Computed values

## orthorhombic S3 Se1 Sn1 Zr1 [Pmn2₁, orthorhombic]
DFT-HSE06 results
calculated band gap: 0.81 eV

## tetragonal Co1 La1 Mn1 Si2 [I-4m2, tetragonal]
DFT-r2SCAN results
calculated band gap: 0.00 eV

## Rb2MgGeCl6 [Fm-3m]
DFT-HSE06 results
calculated band gap: 4.00 eV

## triclinic Cl14 Fe3 Tl6 [P1, triclinic]
r²SCAN+U+rVV10 results
calculated band gap: 1.22 eV

## monoclinic As4 Ca2 Ce1 Hf1 [P2/m, monoclinic]
DFT-r2SCAN results
calculated band gap: 0.35 eV

## monoclinic F8 Fe3 Na2 [C2/m, monoclinic]
DFT-HSE06 results
calculated band gap: 3.19 eV

## triclinic F6 O2 Rb2 [P1, triclinic]
DFT-r2SCAN results
calculated band gap: 1.87 eV

## Ni5Zn2Sb [I4/mmm]
DFT-r2SCAN results
calculated band gap: 0.00 eV

## monoclinic Bi1 Sb5 Sc6 [C2/m, monoclinic]
r²SCAN+rVV10 results
calculated band gap: 0.00 eV

## Ba3SiSe5 [Pnma]
DFT-HSE06 results
calculated band gap: 3.10 eV
experiment: band gap = 2.58 eV (orthorhombic)

## orthorhombic Rb2 S6 Ta3 [Cmc2₁, orthorhombic]
DFT-HSE06 results
calculated band gap: 0.00 eV

## tetragonal Al3 Cu1 P2 Se2 [P-4m2, tetragonal]
DFT-HSE06 results
calculated band gap: 1.91 eV

## Eu2H2BrCl [P4mm]
DFT-r2SCAN results
calculated band gap: 0.60 eV

## orthorhombic As1 Bi1 Ca2 O6 [Cmc2₁, orthorhombic]
DFT-HSE06 results
calculated band gap: 4.53 eV

## tetragonal Ca1 Cs2 O12 P4 [I-4, tetragonal]
DFT-HSE06 results
calculated band gap: 7.48 eV

## orthorhombic ordered K₁.₅Na₁.₅NO₄ [Pbcn, orthorhombic]
DFT-HSE06 results
calculated band gap: 6.24 eV

## rhombohedral Ac2 At2 Pb1 [R-3m, rhombohedral]
DFT-HSE06 results
calculated band gap: 0.72 eV

## trigonal O6 Sn1 Sr1 Te1 [P312, trigonal]
DFT-HSE06 results
calculated band gap: 4.59 eV

## monoclinic Ce2 Na3 Sc1 Se6 [C2/m, monoclinic]
DFT-HSE06 results
calculated band gap: 2.70 eV

## monoclinic C₂₂H₂₇Cl₂NPb [C2, monoclinic]
DFT-HSE06 results
calculated band gap: 5.17 eV

## monoclinic Au2 La1 O16 S4 [C2/m, monoclinic]
DFT-HSE06 results
calculated band gap: 2.04 eV

## CuTi3S6 [R-3]
DFT-r2SCAN results
calculated band gap: 0.00 eV

## triclinic Br1 O4 W1 Y1 [P-1, triclinic]
DFT-HSE06 results
calculated band gap: 3.75 eV

## monoclinic Co1 P2 [P2₁/c, monoclinic]
DFT-HSE06 results
calculated band gap: 0.77 eV
experiment: band gap = 0.34 eV (powder, temperature dependence of resistivity)

## Ca2Pd2Si [Immm]
DFT-HSE06 results
calculated band gap: 0.00 eV

## triclinic Cr4 Cu3 O24 P6 [P-1, triclinic]
DFT-HSE06 results
calculated band gap: 3.25 eV

## monoclinic ordered Hf₀.₅Ti₀.₅RhBi [Pm, monoclinic]
DFT-r2SCAN results
calculated band gap: 0.98 eV

## rhombohedral La2 Na1 Se6 U1 [R3, rhombohedral]
r²SCAN+rVV10 results
calculated band gap: 1.39 eV

## KNaTeBr6 [P312]
DFT-HSE06 results
calculated band gap: 3.19 eV

## Sc2PdZn [P4/mmm]
DFT-r2SCAN results
calculated band gap: 0.00 eV

## rhombohedral Mn1 O24 P6 Ti3 [R3, rhombohedral]
DFT-HSE06 results
calculated band gap: 0.58 eV

## EuSbO2Cl [Cmcm]
DFT-HSE06 results
calculated band gap: 2.38 eV